First-principles data

ordered HfS1.75Se0.25 (R3m)
functional: PET-MAD-S 1.6 (machine-learned potential)
remark: without LO-TO splitting
highest optical phonon frequency at Γ: 327 1/cm

wurtzite SiGe (P63mc)
functional: r2SCAN
energy relative to the Pmm2 phase: 16.19 meV per atom

B2 NiAl (Pm-3m)
functional: PBEsol
volume: 11.7 Å³ per atom
experimental value: volume 11.96 Å³/atom (diffraction)

CoB (Pnma), -3.6% uniaxial strain along [100]
functional: LDA
volume: 7.3 Å³ per atom
experimental value: unstrained CoB (Pnma): volume 7.86 Å³/atom (diffraction)